{"compound": "thorianite (ThO2)", "system": "+2% biaxial strain in the (001) plane", "method": "GGA-PBEsol", "volume [Å³/atom]": 14.7, "lab value": "unstrained ThO2 (Fm-3m): volume = 14.57 Å³/atom (diffraction)"}
{"compound": "manganese vanadium arsenide (MnVAs2)", "space_group": "P-3m1", "system": "on the lattice of MnVSb2", "method": "GGA-PBE", "average nearest-neighbor distance ⟨d_NN⟩ [angstrom]": 2.726, "mean As-site bond distance (CN = 6) [angstrom]": 2.730}
{"compound": "potassium tantalum niobium oxide (K2TaNbO6)", "space_group": "R3m", "method": "PBE+U", "volume [Å³/atom]": 13.2}
{"compound": "perovskite BaZrS3", "system": "+3% biaxial strain in the (010) plane, other dimensions held", "method": "GGA-PBE", "remark": "doubtful", "direction-averaged hole mass m_h (harmonic mean) [m_0]": 0.390}
{"compound": "MgHgF3", "space_group": "Pm-3m", "method": "r²SCAN", "mean density of states in a window of roughly ±0.2 eV centred on E_F [states/eV per atom]": 0.448}
{"compound": "cesium bismuth molybdenum oxide (CsBiMo2O8)", "space_group": "P-3m1", "system": "on the lattice of CsInMo2O8", "method": "r²SCAN", "remark": "doubtful", "direction-averaged hole mass m_h (harmonic mean) [m_0]": 1.807}
{"compound": "magnesium cadmium oxide (Mg5Cd2O7)", "space_group": "I4/mmm", "method": "SevenNet-0 (machine-learned potential)", "Hill-averaged shear modulus G_H [GPa]": 63.75, "polycrystalline Young's modulus (Hill) [GPa]": 168.1, "single-crystal elastic constant C11 [GPa]": 259.6, "single-crystal elastic constant C12 [GPa]": 104.9, "single-crystal elastic constant C13 [GPa]": 113.5, "single-crystal elastic constant C33 [GPa]": 210.3}
{"compound": "titanium sulfide (TiS2)", "system": "2D sheet", "method": "GFN1-xTB (tight binding)", "average in-plane Young's modulus Y_2D [N/m]": 50.24}
{"compound": "InGa5P3As3", "space_group": "Pm", "system": "-4.5% uniaxial strain along [100], other dimensions held", "method": "GGA-PBEsol", "average nearest-neighbor distance ⟨d_NN⟩ [angstrom]": 2.351, "shortest Ga–neighbor distance in the first coordination shell [angstrom]": 2.285, "largest Ga–ligand distance in the first coordination shell [angstrom]": 2.435}
{"compound": "tantalum niobium silicide (Ta2NbSi6)", "space_group": "C222", "method": "SCAN", "mean density of states in a window of roughly ±0.2 eV centred on E_F [states/eV per atom]": 0.352}
{"compound": "strontium zirconium titanium oxide (Sr2ZrTiO6)", "space_group": "Fm-3m", "method": "GGA-PBEsol", "formation enthalpy [eV atom⁻¹]": -3.29}
{"compound": "Ge2Ga2Se5", "space_group": "P-3m1", "method": "MS2", "remark": "doubtful: it includes the strain energy of another functional's geometry", "formation enthalpy [eV atom⁻¹]": -0.33}
{"compound": "TaSiC2", "space_group": "P3m1", "method": "GGA-PBE", "remark": "without LO-TO splitting", "top zone-centre optical mode [cm^-1]": 768}
{"compound": "ordered Sc0.6In0.4N", "space_group": "I4/mmm", "system": "+1.5% biaxial strain in the (001) plane, other dimensions held", "method": "GGA-PBE", "minimum optical phonon frequency ω_min at the Γ point (imaginary modes negative) [cm^-1]": 92.96}
{"compound": "Ge2InGaTe5", "space_group": "P3m1", "system": "-1% biaxial strain in the (0001) plane", "method": "rev-vdW-DF2", "perpendicular strain ε_⊥ along the (0001) normal [%]": 1.051}
{"compound": "Pd2Ni2SiGe3", "space_group": "Pm", "method": "PW91", "formation enthalpy [eV atom⁻¹]": -0.34}
{"compound": "Nb3MoO6", "space_group": "R3", "method": "PET-OMat-S (machine-learned potential)", "remark": "without LO-TO splitting", "top zone-centre optical mode [cm^-1]": 575}
{"compound": "magnesium zinc oxide (MgZn2O3)", "space_group": "P3m1", "system": "P3m1 order with 17% unlike pairs", "method": "GGA-PBEsol", "ρ_calc [g/cc]": 4.745, "average nearest-neighbor distance ⟨d_NN⟩ [angstrom]": 1.972, "unit-cell parameter a [angstrom]": 3.253, "unit-cell edge length c [angstrom]": 15.51}
{"compound": "BN", "space_group": "P-6m2", "method": "LDA", "minimum optical phonon frequency ω_min at the Γ point (imaginary modes negative) [cm^-1]": 52.60}
{"compound": "AgAl intermetallic", "space_group": "Fd-3m", "method": "GGA-PBEsol", "minimum optical phonon frequency ω_min at the Γ point (imaginary modes negative) [cm^-1]": 110.2}
{"compound": "C14 TaCr2", "method": "PET-OMat-S (machine-learned potential)", "formation enthalpy [eV atom⁻¹]": -0.12, "lab value": "TaCr2 (Fd-3m): formation enthalpy = -27 kJ/mol, or -0.0932 eV per atom (at 298 K, from earlier thermochemical measurements)"}
{"compound": "cubic perovskite PbSnO3", "space_group": "Pm-3m", "method": "GW (G0W0 from LDA)", "calculated E_gap [eV]": 3.01, "lab value": "PbSnO3 (Fd-3m): band gap = 2.8 eV (powder, UV-vis diffuse reflectance)"}
{"compound": "layered LiRhO2", "space_group": "R-3m", "method": "r²SCAN", "volume [Å³/atom]": 9.4}
{"compound": "vanadium tantalum oxide (VTaO4)", "space_group": "R-3m", "system": "on the lattice of LuTaO4", "method": "GGA-PBE", "magnetization M [μ_B/atom]": 0.33}